Simulation summary

* SrMnF₆ in R3̄m, substitutional O on the F site (O_F), on 1 of 24 sublattice sites: r2SCAN+rVV10 (remark: doubtful) energy of substitution 3.12 eV
* Pd₄Al₇Co in Immm, dopants on nearby sites: HSEsol (remark: doubtful: it includes the strain energy of another functional's geometry) E_int of the pair (< 0 for attraction) -0.149 eV
* VWIr₂ in P4/mmm, neutral H at an interstitial site (Hᵢ), 32 atoms per supercell: DFT (LDA) DOS near E_F (about ±0.4 eV) 0.757 states/eV per atom
* W₂SSeTe₂ in P3m1, neutral Se-on-S antisite (Se_S), 24 atoms per supercell: GW (G₀W₀@r2SCAN) calculated max. energy gap near E_F 0.820 eV, calculated occupied-unoccupied gap 0.820 eV
* Sr₃Pd₈Au in C2/m, neutral Sr vacancy (V_Sr) (16-fold site), 36 atoms per supercell: hybrid DFT (HSE06) DOS near E_F (about ±0.4 eV) 0.478 states/eV per atom
* ZrPtSi₂(001) surface in Cmcm, thickness t = 7.8 Å: DFT (r2SCAN) WF 4.45 eV
* Sn₃Si₃N₈ in C2, neutral N vacancy (V_N) (site 3 of 4), 28-atom supercell, elemental reference states: DFT-PBEsol formation energy E_f 3.04 eV
* 211 MAX phase Ta₂AlC, substitutional Si on the Al site (Si_Al), on 1 of 8 sublattice sites: DFT (r2SCAN) (remark: doubtful) energy of substitution 0.46 eV
* V₂W in Fd3̄m: PET-OMat-S (machine-learned potential) Voigt–Reuss–Hill shear modulus 84.77 GPa, Young's modulus (Voigt–Reuss–Hill average) 225.9 GPa, elastic constant C11 338.1 GPa, elastic constant C12 167.9 GPa, elastic constant C44 84.54 GPa, Voigt-Reuss-Hill Poisson ratio ν_VRH 0.332
* Ni₈N(111) surface in Fm3̄m, thickness t = 4.1 Å: DFT-PBEsol WF 5.26 eV
* C₃N in Cmmm, substitutional S on the N site (S_N), 12.5% S doping: DFT (LDA) (remark: doubtful: the moment doesn't fit the electron count, so bands are partly filled on this k-mesh) total magnetic moment per cell 0.875 μB, maximum local spin moment 0.497 μB
* W₂Mo₂SSe₇ in P3m1, substitutional Fe on the W site (Fe_W) (site 2 of 2), on 1 of 6 sublattice sites: r2SCAN+rVV10 lattice parameter a 3.294 Å, c 26.01 Å, average distance from the dopant site to its 6 nearest neighbors 2.514 Å, relative change in volume per atom -0.086 %
* CaCuIn₂(010) surface in Cmcm, thickness t = 16.0 Å: hybrid DFT (HSE06) WF 3.02 eV
* BeGeN2 in Pna21, (010) surface, 14.8 Å film: hybrid DFT (HSE06) E_vac − E_CBM 2.80 eV
* Mg2PdAl in P63/mmc, (11-20) surface, 10.9 Å film: hybrid DFT (HSE06) WF 4.22 eV
* MgScCu₂, (101̄0)-oriented slab, with a thickness of about 11 Å, orientation given in the ordered crystal's own axes: DFT-PBEsol lattice parameter a 4.382 Å, length of lattice vector b 7.814 Å, average nearest-neighbor distance 2.522 Å, geometric thickness (center to center of the outermost atoms) 9.676 Å
* Cd₂HgSe₂Te(010) surface in Cm, thickness t = 6.6 Å: HISS calculated VBM–CBM gap 2.28 eV
* modified spinel Mg₂SiO₄, substitutional B on the Si site (B_Si), on 1 of 4 sublattice sites: DFT (r2SCAN) calculated max. energy gap near E_F 5.102 eV, calculated occupied-unoccupied gap 0.361 eV; vs experiment: undoped Mg2SiO4 (Pnma): optical gap 8.4 eV (optical absorption and reflectivity)
* SrCa2TeO6 in R-3, N substituting for O, 1 in 18: DFT-PBEsol (remark: doubtful) calculated max. energy gap near E_F 1.959 eV
* L12 Fe₃Pt in Pm3̄m, substitutional Zn on the Pt site (Zn_Pt), 11.1% Zn doping: DFT (LDA) DOS near E_F (about ±0.4 eV) 1.526 states/eV per atom, spin polarization near the Fermi level -0.24 %, total magnetic moment per cell 64.44 μB, maximum local spin moment 2.319 μB
* Mo₄Cr₅ in I4/mmm: SevenNet-0 (machine-learned potential) E_f 0.03 eV per atom
* PtN₂, (001)-oriented slab, thickness ≈ 12 Å: DFT (r2SCAN) WF 4.94 eV
* MgAl₂B₆(101̄0) surface in P6/mmm, thickness t = 13.6 Å: DFT (r2SCAN) average nearest-neighbor distance 1.934 Å, film thickness (nucleus to nucleus) 12.31 Å, minimum interatomic distance 1.667 Å
* TiAl₂ in Pmmn: DFT-PBEsol DOS near E_F (about ±0.2 eV) 0.712 states/eV per atom